Computed values

Formula; Symmetry; experimental value; Functional; Average volume per atom [Å³/atom]
Cs2SeCl6 (cesium hexachloroselenate); Fm-3m, no. 225; volume = 30.00 Å³/atom (diffraction); r²SCAN; 31.2
Sn2Mg; C2/m, no. 12; -; GGA-PBEsol; 24.5
MgLa2SiO6; I4/m; -; r²SCAN; 11.0
AuMoTi2; Fm-3m, no. 225; -; GGA-PBEsol; 15.6
ordered Ga0.25Al0.75P0.75As0.25; P3m1, no. 156; -; PET-MAD-S 1.6 (machine-learned potential); 21.1
CrTiLiNaSe4; P2/m, no. 10; -; GGA-PBEsol; 19.4
TiV2WSi2; Pm; -; HSE; 13.8
cubic BaSnO3; Pm-3m; volume = 13.87 Å³/atom (diffraction); r²SCAN; 14.1
Y3MnAl3Ge2; P-62m; -; DFT-LDA; 18.5
Ag3SrBa2O6; C2/m, no. 12; -; r²SCAN; 16.1
GeScGaTe4; I-4, no. 82; -; vdW-DF-cx; 34.4
rock-salt barium polonide; -; -; r²SCAN; 46.6
Sn4Pt2Rh; R-3m, no. 166; -; r²SCAN; 20.9
VNbRbCsN4; F-43m, no. 216; -; BEEF-vdW; 20.3
SnCr4; I4/m, no. 87; -; r²SCAN; 13.0
ordered Cs0.5Rb1.5Li2SiO4; P1, no. 1; -; GGA-PBEsol; 14.4